Co4Ag3Al7 (space group P3m1, #156) by EAM (force field) (remark: doubtful: it relaxed to a cell whose proportions differ from the given one's by over 8%) -> Hill shear modulus 35.71 GPa, E_VRH 95.60 GPa, c11 174.8 GPa, c12 92.10 GPa, c13 62.29 GPa, c33 127.0 GPa
ReFeAs (space group P-62m), at 7.5 GPa by DFT-PBE -> net spin moment 0.09 μB/atom
YGa2Al3N6 (space group P3m1), +3% biaxial strain in the (11-20) plane by PW91 -> atomic volume 12.8 A^3/atom
Mg3AsBi (space group Cmme, #67) by AM05 (remark: doubtful: it relaxed to a cell whose proportions differ from the given one's by over 8%) -> near-Fermi-level density of states (DOS, window half-width ≈ 0.2 eV) 0.248 states/eV per atom
L10 CoPd by revPBE -> near-Fermi-level density of states (DOS, window half-width ≈ 0.2 eV) 1.181 states/eV per atom, mean Fermi velocity ⟨v_F⟩ 3.245 10⁵ m/s, spin polarization near the Fermi level -76.17 %, highest spin magnetic moment among all atomic sites 1.942 μ_B; vs measured: CoPd (alloy, Fm-3m): ordered moment = 2 μB (for Co, neutron diffuse scattering)
Pb2RuMnO6 (space group I4/m, #87) by PBE+U -> unit cell dimension a 5.450 Å, lattice parameter c 8.588 Å
ordered PbZr0.5Ti0.5O3 (space group R3m, #160) by SevenNet-l3i5 (machine-learned potential) -> structural energy difference relative to the Amm2 form 0.04 meV atom⁻¹
SnSi2O6 (space group C222, #21) by DFT-PBEsol -> atomic volume 16.2 A^3/atom